Calculated properties

Ca2Al3Ge (R-3m), (10-17) slab / DFT (r2SCAN) / vacuum work function 3.3 eV
Ti3AlC2 MAX phase / DFT (r2SCAN) / shear modulus G 138 GPa / E 326 GPa [lab value: shear modulus 124 GPa (295 K, pulse-echo ultrasound), Young's modulus 297 GPa]
stannite-type CuZn2GaSe4 / derived from HSE06, and from the study of doping limits (r2SCAN, against HSE06's band edges) / width of the Fermi-level window between the doping limits 1.01 eV
TiRu4Al3 (Im-3m) / DFT (r2SCAN) / ΔE_f -0.8 eV/atom
spinel HgIn2S4 / r2SCAN+rVV10 / average volume per atom 23 Å^3/atom [lab value: volume 22.57 Å³/atom (diffraction)]
Ga11O15N (P1) / hybrid DFT (HSE06) / ΔE_f -1.8 eV/atom
VS3 (P2_1/m), (101) slab / r2SCAN+rVV10 / γ_surf 0.4 J/m2
Fe6Ge2B (P-62m) / DFT (r2SCAN) / ΔE_f -0.1 eV/atom
AgNbO3 (C2/m) / DD-RSH-CAM with spin-orbit coupling / calculated band gap E_g 4.2 eV [lab value: AgNbO3 (perovskite): band gap 2.7 eV (approximate value)]
CeIrAsN (P4/nmm) / DFT (r2SCAN) / magnetic moment per atom 0.0 Bohr magnetons per atom
zinc blende AlP (F-43m) / DFT (r2SCAN) / theoretical density 2.34 g/cm^3 / energy above the convex hull of competing phases -587 meV/atom / atomization energy per atom 4.23 eV/atom [lab value: density 2.42 g/cm³ (zincblende, 298 K), cohesive energy 198 kcal/mol, or 4.293 eV per atom]
Th3P2Te (P6_3/mmc) / DFT (r2SCAN) / shear modulus G 43 GPa / E 113 GPa
BiNi2ScO6 (R3) / r2SCAN+U / average volume per atom 11 Å^3/atom
Hf10Ti20N39F (Amm2), NSP calculation / DFT (r2SCAN) / average volume per atom 10 Å^3/atom
Cu2Au5In (P4/mmm) / DFT (r2SCAN) / ΔE_f -0.1 eV/atom
HfZn (Pm-3m) / DFT (r2SCAN) / compression modulus 126 GPa
CaMg4Zn (P6_3/mmc) / DFT (r2SCAN) / average volume per atom 23 Å^3/atom
In2SbAs (P-4m2), interstitial F / the study of a defect (r2SCAN+rVV10, against HSE06's band edges) / ΔE_f of the defect at midgap under optimal growth conditions for its formation 0.79 eV / interstitial formation energy at mid-gap (elemental reference) -2.85 eV
Ba2PdGe3 (Fmmm), (111) surface / DFT-PBEsol / vacuum work function 3.2 eV
Hf5ZrC6 (C2/m), (131) slab / DFT (r2SCAN) / γ_surf 1.8 J/m2
MoAl2 (Cmcm), (010) slab / the study of adsorption in HSE06 (starting from r2SCAN's structures) / E_ads(H) from HSE06 -0.23 eV / E_ads(S) from HSE06 -1.63 eV / HSE06 adsorption energy difference ΔE_H* − ΔE_S* 1.40 eV
Cu2BeSnTe4 (I-4), (100) slab / DFT (r2SCAN) / γ_surf 0.5 J/m2
ordered CdSn0.5Si0.5As2 (I-4), manganese replacing silicon (Mn_Si) / r2SCAN+rVV10, against HSE06's band edges / E_C − E_D 0.75 eV / acceptor level above the VBM 0.49 eV / ionisation energy of the defect's deepest level with respect to the closer band edge 0.42 eV / peak emission energy E_em of the defect 0.42 eV / defect capture barrier E_b (classical) 0.55 eV
Ag2HgGeTe3S (Cm), carbon interstitial (C_i) / the study of a defect (r2SCAN+rVV10, against HSE06's band edges) / ΔE_f of the defect at midgap under optimal growth conditions for its formation 3.27 eV / interstitial formation energy at mid-gap (elemental reference) 3.27 eV